Simulation summary

## Tl (space group P63/mmc)
RPBE results
compression modulus: 20 GPa
experimental value: bulk modulus 35.9 GPa (hcp)

## bütschliite K₂Ca(CO₃)₂
rev-vdW-DF2, Reuss's bound, as under hydrostatic pressure results
compression modulus: 47 GPa
experimental value: bulk modulus 46.9 GPa (single crystal, 295 K, single-crystal and powder synchrotron XRD in a diamond anvil cell)